Simulation summary

We ran GGA-PBE on trigonal Be1 Cd1 Hg1 Te3 in P3m1, trigonal (+0.75% uniaxial deformation along [1-100]) and found that its lattice constant a is 4.475 Å, its lattice constant c is 11.02 Å, its density is 6.157 g/cm³, its mean distance to the nearest neighbour is 2.656 Å, its shortest distance from Te to its first shell of neighbours is 2.423 Å and its longest distance from Te to its first shell of neighbours is 2.838 Å.

When MgZnAl4O8 in F-43m is calculated with GGA-PBE, the volume is 10 Å³ per atom.

When orthorhombic Mo2 Si6 V1 in Fmmm, orthorhombic (under biaxial strain of +3% in the (100) plane) is calculated with MACE-MPA-0 (machine-learned potential), the volume is 14 Å³ per atom.

When kalsilite (KAlSiO4) in P63 (-3% biaxial strain in the (11-20) plane) is calculated with GGA-PBEsol, the mean electron mass is 0.49 electron masses.

Experimentally, Al1 Ga1 O3 (alloy, R-3c) has a band gap of 6.45 eV (film, XPS energy-loss onset). When monoclinic Al1 Ga1 O3 in Cm, monoclinic (under biaxial strain of +1.5% in the (001) plane) is calculated with r²SCAN, the computed smallest direct gap is 3.809 eV.

When InAlSb2 in R3m is calculated with MACE-MPA-0 (machine-learned potential), the volume is 33 Å³ per atom.

We ran GGA-PBEsol on orthorhombic Ag3 Ti5 in Amm2, orthorhombic (remark: doubtful) and found that its density of states within about 0.2 eV of the Fermi level is 1.035 states/eV per atom.

We ran HSE06@PBE on rhombohedral C5 Ge1 Si5 Sn1 in R3, rhombohedral (under biaxial strain of +2% in the (0001) plane) and found that its computed smallest direct gap is 2.710 eV.

When PtCuAl in F-43m is calculated with PET-OMat-S (machine-learned potential), the volume is 16 Å³ per atom.

When monoclinic Hf1 I2 P2 Si1 in Pm, monoclinic (at p = 0.5 GPa) is calculated with r2SCAN+D3(BJ), the lattice constant a is 6.638 Å, the lattice constant b is 3.696 Å, the lattice constant c is 7.052 Å, the density is 5.026 g/cm³ and the mean distance to the nearest neighbour is 2.453 Å.

When FeSi-type cobalt monogermanide is calculated with rev-vdW-DF2, the volume is 13 Å³ per atom.

As measured, CuInO2 (R-3m) has a volume of 13.60 Å³/atom (diffraction). We ran SCAN on tetragonal copper indium oxide in P4mm, tetragonal and found that its volume is 12 Å³ per atom.

When rhombohedral ordered Ga0.5Al0.5P in R3m, rhombohedral (under biaxial strain of +3.6% in the (0001) plane) is calculated with GGA-PBEsol (remark: without LO-TO splitting), the top optical phonon is 418 cm⁻¹.

We ran PET-MAD-S 1.6 (machine-learned potential) on rhombohedral ordered AlP0.5As0.5 in R3m, rhombohedral (at p = 1.5 GPa) and found that its volume is 21 Å³ per atom.

We ran PBE0 on hexagonal La4 Mg1 O1 S6 in P63mc, hexagonal (+2% uniaxial deformation along [0001]) and found that its computed smallest direct gap is 4.645 eV.

When trigonal Mo2 Ru3 in P-3m1, trigonal (at p = 10 GPa) is calculated with r²SCAN, the density of states within about 0.2 eV of the Fermi level is 0.918 states/eV per atom.